Formula  Space group  measured  Theory  Isotropic shear modulus [GPa]  Isotropic Young's modulus [GPa]  Isotropic Poisson's ratio  Elastic constant C11 [GPa]  Elastic constant C12 [GPa]  Elastic constant C13 [GPa]
α-quartz-type GaAsO4  P3121  C11 = 59.32 GPa (single crystal, Brillouin spectroscopy), C12 = 21.1 GPa (single crystal, Brillouin spectroscopy)  LAK  23.4  58.3  0.249  57.3  18.6  27.4
alpha-bismuth telluride  -  shear modulus = 18 GPa (polycrystal, 300 K, resonant ultrasound), Young's modulus = 32 GPa, C11 = 68.47 GPa (single crystal, 300 K), C12 = 21.77 GPa (single crystal, 300 K), C13 = 27.04 GPa (single crystal, 300 K)  DFT (PBEsol)  21.5  53.3  0.237  72.3  18.4  23.1